DFT results

compound, symmetry, method, mean atomic volume [A^3/atom], experiment
Be2 Cu1 Ti1, "Fm-3m, #225", r²SCAN+rVV10, 10.8, -
As1 Se5 Tc1 W2, "Cm, #8", optB86b-vdW, 20.2, -
Ac1 Ga2 H1, "P3m1, #156", DFT (r2SCAN), 19.6, -
Al2 Mg1, "I4/mmm, #139", DFT (PBEsol), 18.0, -
NiAs-type vanadium monophosphide, "P63/mmc, #194", r²SCAN+rVV10, 13.8, volume = 13.62 Å³/atom (diffraction)
half-Heusler ZrPdBi, -, r²SCAN+rVV10, 22.7, -
bismuth triselenide, "Imm2, #44", rev-vdW-DF2, 30.5, Bi2Se3 (R-3m): volume = 28.38 Å³/atom (diffraction)
Cd1 Ge2 O6 Zn1, "P-3, #147", hybrid DFT (HSE06), 10.7, -